D022 HfGa3(112) surface was studied in r2SCAN, where its work function equals 3.98 eV. In the lab, the (110) surface of Au (Fm-3m) shows a work function of 5.37 eV (fcc, (110) face). Within r2SCAN, the (110) facet of Au (gold) (Fm-3m, No. 225) is found to have a work function of 5.01 eV. Within PBE, Cs2Li5Pt10(100) surface (Amm2, No. 38) is found to have a work function of 1.35 eV. Within PBE, Sr2Ir(111) surface (Fm-3m, No. 225) is found to have a work function of 2.37 eV. AcThB2C2(021) surface (P-1, No. 2) was studied in r2SCAN, where its work function equals 2.41 eV. Within PBE, the (111) surface of PtHg (P4/mmm) is found to have a work function of 4.36 eV. Within r2SCAN, the (115) surface of Zr2Ir6Pt7Al5 (P4/mmm) is found to have a work function of 5.05 eV. Within PBE, CsPt2Sn2(001) surface (I4/mmm, No. 139) is found to have a work function of 1.10 eV. Si3BC3P(11-20) surface (P3m1, No. 156) was studied in r2SCAN, where its work function equals 4.99 eV. K2Ti2As2H(001) surface (I4/mmm, No. 139) was studied in r2SCAN+rVV10, where its work function equals 2.03 eV. CaTh3Ni4(001) surface (Pmmn, No. 59) (no spin) was studied in r2SCAN+rVV10, where its work function equals 2.82 eV. Within r2SCAN, the (001) surface of Er2Pt (Pnma) is found to have a work function of 2.89 eV.